- Ca<sub>2</sub>Co<sub>2</sub>GeN [Immm]: PBEsol volume per atom 17 Å³/atom
- TaMo<sub>10</sub> [C2/m]: PBEsol volume per atom 16 Å³/atom
- ZrHf2Se [Cmcm]: PBEsol volume per atom 20 Å³/atom
- BiYO<sub>3</sub> [Pna2<sub>1</sub>]: r2SCAN volume per atom 15 Å³/atom
- LaRhPF [P4/nmm]: PBEsol volume per atom 16 Å³/atom
- Ti<sub>3</sub>Fe<sub>5</sub>RuSi<sub>3</sub> [Imm2]: HSE06 volume per atom 11 Å³/atom
- GaAl<sub>3</sub>N<sub>2</sub>Sb<sub>2</sub> [Cmm2]: PET-OMat-S (machine-learned potential) volume per atom 19 Å³/atom
- KNaZnO<sub>2</sub> [C2/c]: r2SCAN volume per atom 15 Å³/atom; vs expt.: KNaZnO2 (P21/c): volume 15.13 Å³/atom (diffraction)
- MoRh<sub>4</sub> [I4/mmm]: PET-OMat-S (machine-learned potential) volume per atom 14 Å³/atom
- PtPd<sub>5</sub>P [P4/mmm]: PBEsol volume per atom 15 Å³/atom
- NbRh<sub>3</sub>Co<sub>3</sub>Al [Amm2]: HSE06 volume per atom 13 Å³/atom
- Zr<sub>2</sub>GaC [R3m]: r2SCAN volume per atom 17 Å³/atom
- MgCd2O3 [Cc]: r2SCAN volume per atom 15 Å³/atom
- Pb<sub>4</sub>Cd<sub>3</sub>TeS<sub>2</sub>Se<sub>4</sub> [Cm]: r2SCAN volume per atom 27 Å³/atom
- MgHfZrZn [P4mm]: r2SCAN volume per atom 20 Å³/atom
- BaTa<sub>2</sub>O<sub>6</sub> [C2/m]: r2SCAN volume per atom 16 Å³/atom